| Formula | Space group | Case | Functional | Remark | Result | experiment |
|---|---|---|---|---|---|---|
| Re4As6S3 | R3m, #160 | under uniaxial strain of +1% in the [11-20] direction | MACE-MPA-0 (machine-learned potential) | - | energy relative to the unstrained cell 0.736 meV/atom; uniaxial stress, positive in tension 1.218 GPa | - |
| HfTiSi4 | Amm2 | - | GGA-PBE | - | density of states within about 0.2 eV of the Fermi level 0.238 states/eV per atom | - |
| orthorhombic NiGe | Pnma | +2% biaxial strain in the (001) plane | DFT-LDA | - | density of states within about 0.2 eV of the Fermi level 0.284 states/eV per atom | - |
| Bi2Te3 | - | two-dimensional (2D) nanosheet | PBE+D4 | - | electron affinity 4.31 eV | - |
| hcp Pb | P63/mmc, #194 | - | GGA-PBEsol | - | elastic constant C33 60.95 GPa; elastic constant C44 7.42 GPa; longitudinal speed of sound in a polycrystal 2.315 km/s | Pb (Fm-3m): longitudinal speed of sound = 2.16 km/s (rolled) |
| ZnFe4B4Si | Cmmm, #65 | FM spin arrangement | PW91 | - | net magnetic moment 0.48 μB/atom | - |
| Pt3IrGe4 | Pm, #6 | - | GGA-PBEsol | - | mean distance from the Ge site to its 8 nearest neighbours 2.672 Å | - |
| BN | Fmm2 | +0.75% biaxial strain in the (010) plane | HSE06@PBE | - | calculated smallest direct gap 5.889 eV | BN (hexagonal (layered), P63/mmc): smallest direct gap = 6.42 eV (film, 300 K, photocurrent excitation spectroscopy) |
| Ta2O5 | Pbam | +1.2% shear strain between [100] and [010] | GGA-PBEsol | doubtful | hole mass (harmonic mean over directions) 5.138 m_e | - |
| TaSiCSn | Pmm2 | -2.4% biaxial strain in the (001) plane | GGA-PBEsol | - | longest distance from Sn to its first shell of neighbours 2.158 Å; strain normal to the (001) plane 1.166 % | - |
| Ba3P6N8O6 | P-3, #147 | [1-100], [11-20] shear strain component = +1.5% | HSE06@PBE | - | calculated smallest direct gap 6.065 eV | - |
| Al6Cu2NiMn3 | P2/m, #10 | at 6 GPa | DFT-LDA | - | net magnetic moment 0.48 μB/atom | - |
| In2Ti4CO | P-3m1, #164 | biaxially strained by -1.5% in the (0001) plane | PBEsol+U | - | density of states within about 0.2 eV of the Fermi level 0.488 states/eV per atom | - |
| Mo6PtAl | P-4m2 | +1.5% uniaxial strain along [100] | GGA-PBE | - | density of states within about 0.4 eV of the Fermi level 0.748 states/eV per atom | - |
| SnNiHf | F-43m, #216 | lattice parameters set to HfPdSn values | PET-OMat-S (machine-learned potential) | - | lowest optical phonon at the zone centre (negative if imaginary) 133.1 cm⁻¹ | - |
| Ruddlesden-Popper SnSr2O4 | I4/mmm, #139 | biaxially strained by -1.2% in the (100) plane | SevenNet-0 (machine-learned potential) | without LO-TO splitting | highest zone-center phonon frequency 684 cm-1 | - |